First-principles data

When V4KO10 (Cmcm) is calculated with PBE0, the unit-cell parameter a is 3.618 Å, the b lattice parameter is 11.477 Å and the lattice constant c is 19.357 Å. As measured, it has a = 3.678, b = 11.612, c = 18.633 Å (diffraction, on the paper's own axes).

We ran rev-vdW-DF2 on B1 CdO and found that its unit-cell parameter a is 4.725 Å. In the lab, it shows a = 4.689 Å (cubic, 300 K).

We ran HSEsol on alpha-MgH2 (P42/mnm) and found that its unit-cell parameter a is 4.460 Å and its lattice constant c is 2.993 Å. When it is measured, a = 4.501, c = 3.01 Å (α, rutile).

We ran r2SCAN on SnVRh2 (I4/mmm) and found that its unit-cell parameter a is 4.128 Å and its lattice constant c is 7.170 Å. Experiment gives it a = 4.062, c = 7.291 Å (tetragonally distorted Heusler).

When rutile TiO2 (P42/mnm) is calculated with MS2, the unit-cell parameter a is 4.600 Å and the lattice constant c is 2.954 Å. Measurements on TiO2 (P42/mnm) find a = 4.59 Å (tP6).

We ran vdW-DF2 on chalcopyrite-type ZnGeP2 and found that its unit-cell parameter a is 5.643 Å and its lattice constant c is 11.132 Å. Measurements on it find a = 5.46, c = 10.71 Å (chalcopyrite, 298 K).

We ran r²SCAN-L on D022 TiAl3 (I4/mmm) and found that its unit-cell parameter a is 3.812 Å and its lattice constant c is 8.526 Å. In experiments on TiAl3 (I4/mmm), a = 3.854, c = 8.584 Å (DO22, powder diffraction).

We ran RPBE on CrCuO2 (R-3m) and found that its unit-cell parameter a is 3.016 Å and its lattice constant c is 17.417 Å. Measurements on it find a = 2.975, c = 17.103 Å (polycrystal, XRD).

When B2 AlIr is calculated with PBE, the unit-cell parameter a is 3.015 Å. Measurements on AlIr (Pm-3m) find a = 2.985 Å (B2).

We ran PBE0 on GaYBa2Te5 (Cmc21) and found that its unit-cell parameter a is 4.473 Å, its b lattice parameter is 20.435 Å and its lattice constant c is 14.213 Å. In experiments on it, a = 4.441, b = 20.035, c = 14.053 Å (153 K, diffraction, on the paper's own axes).

When orthorhombic FeYO3 (Pnma) is calculated with optB86b-vdW, the unit-cell parameter a is 5.618 Å, the b lattice parameter is 7.547 Å and the lattice constant c is 5.236 Å. In experiments on it, a = 5.576, b = 7.6, c = 5.28 Å (powder XRD, on the paper's own axes).

We ran r²SCANh on Ir2EuSi2 (I4/mmm) and found that its unit-cell parameter a is 4.099 Å and its lattice constant c is 10.195 Å. Measurements on it find a = 4.084, c = 10.111 Å (300 K, synchrotron powder diffraction).

We ran optB88-vdW on cuprostibite (Cu2Sb) and found that its unit-cell parameter a is 4.042 Å and its lattice constant c is 6.163 Å. In the lab, it shows a = 3.99, c = 6.09 Å (Cu2Sb type).

We ran revTPSS on alpha-MoO3 (Pnma) (remark: it relaxed far from the starting structure) and found that its unit-cell parameter a is 17.799 Å, its b lattice parameter is 3.703 Å and its lattice constant c is 3.906 Å. In the lab, MoO3 (Pnma) shows a = 13.864, b = 3.698, c = 3.958 Å (powder X-ray diffraction, on the paper's own axes).

When Mo4GaS8 (F-43m) is calculated with r²SCAN-L, the unit-cell parameter a is 9.803 Å. As measured, Mo4GaS8 (F-43m) has a = 9.74 Å (diffraction).

When VYbO4 (I41/amd) is calculated with vdW-DF-cx, the unit-cell parameter a is 7.063 Å and the lattice constant c is 6.228 Å. When it is measured, a = 7.043, c = 6.247 Å (powder).